DFT results

Hf1 N3 Ru1 Ti1 (P3m1, no. 156) by PET-OMAD-S (machine-learned potential) (remark: without LO-TO splitting) => highest optical phonon frequency at Γ 563 cm^-1
Cl1 In1 (Cmcm, no. 63), -1.2% strain applied along the [010] axis by PBEsol => frequency of the lowest Γ-point optical mode (negative values denote imaginary frequencies) 25.25 cm^-1
Al2 As1 N1 O8 (P222, no. 16) by PBE+D3(BJ) => average electron effective mass 0.69 m_0
Al2NP (P3m1), +0.5% biaxial strain in the (0001) plane by SevenNet-l3i5 (machine-learned potential) (remark: without LO-TO splitting) => highest optical phonon frequency at Γ 617 cm^-1
As1 Bi1 Ga1 In1 (Pmm2, no. 25), in the InGaAsSb lattice by PBE (remark: doubtful: differences from other cells or methods may come from unequal k-meshes, smearings or other settings) => frequency of the lowest Γ-point optical mode (negative values denote imaginary frequencies) 18.80 cm^-1
Cu1 O2 Sn1 (P4/nmm, no. 129) by LDA => heat of formation -1.07 eV/atom
Mo1 O1 S1 (F-43m, no. 216), sheared by +5.4% between the [001] and [110] axes by PBE0@PBE => largest atomic spin magnetic moment 1.696 μ_B
Al1 As8 B7 (Pmm2, no. 25) by optB88-vdW => calculated energy gap 0.59 eV
B4 Co1 Fe3 (Pm, no. 6) by PBE => atomic volume 7.9 A^3/atom
ordered Hg0.5Zn0.5Se (P3m1, no. 156) by PBEsol => B_0 56 GPa
CdCl2-type MgCl2 by MACE-MPA-0+D3(BJ) (machine-learned potential) => atomic volume 21.9 A^3/atom [experimental value: volume 21.88 Å³/atom (diffraction)]
Cu2 Mo1 S4, free-standing 2D crystal by HSEsol => calculated minimum vertical band gap 2.628 eV
Ag1 Zr3 (Pm-3m, no. 221), -0.5% equibiaxial strain in (001) by EAM (force field) => atomic volume 21.9 A^3/atom [experimental value: unstrained Ag1 Zr3 (P4/mmm): volume 20.78 Å³/atom (diffraction)]
KLi6BiO6 (R-3m), +1.5% uniaxial strain along [1-100] by PBE+D4 => calculated energy gap 1.44 eV
Cr1 Mo1 Sb4 (P2, no. 3), -1% equibiaxial strain in (010) by PBE => cell length a 6.089 Å, unit-cell edge length b 3.321 Å, unit cell dimension c 6.937 Å, ρ_calc 7.518 g cm⁻³, mean nearest-neighbour distance 2.713 Å, minimum first-shell distance around Cr 2.703 Å
perovskite CsCdF3 by PBE+U => modulus of rigidity (Hill average) 24.04 GPa, VRH Young's modulus 62.75 GPa, second-order elastic constant C11 94.03 GPa, second-order elastic constant C12 33.58 GPa, second-order elastic constant C44 20.61 GPa [experimental value: shear modulus 28.04 GPa (cubic perovskite, 298 K, Hill average of single-crystal elastic constants, ultrasonic pulse), C11 107.8 GPa (elastic wave velocities), C12 40.5 GPa (elastic wave velocities), C44 25 GPa (elastic wave velocities)]
MgSnO2 (P4mm), at 2 GPa by LDA => calculated minimum vertical band gap 1.817 eV
Fe4 P2 Sc1 (P42/mnm, no. 136) by PBE => heat of formation -0.72 eV/atom
ordered AlAs0.5Sb0.5 (P-4m2, no. 115), +2% strain applied along the [110] axis by PBEsol => frequency of the lowest Γ-point optical mode (negative values denote imaginary frequencies) 74.37 cm^-1
Cd3 Mg1 O6 Zn2 (P31m, no. 157) by r2SCAN => heat of formation -1.56 eV/atom
O6 Si2 Zr1 (C222, no. 21) by rigid-ion Morse (force field) => atomic volume 17.7 A^3/atom
SrV4Au3O12 (P-1) by r2SCAN => magnetic moment 0.04 μ_B/atom
Li6CoMnN4 (I222) by PBEsol (remark: doubtful) => longest Li–X distance (X = first-shell neighbor) 2.446 Å
In3BP4 (P-43m) by PBEsol => frequency of the lowest Γ-point optical mode (negative values denote imaginary frequencies) 69.54 cm^-1, extraordinary minus ordinary refractive index 0.000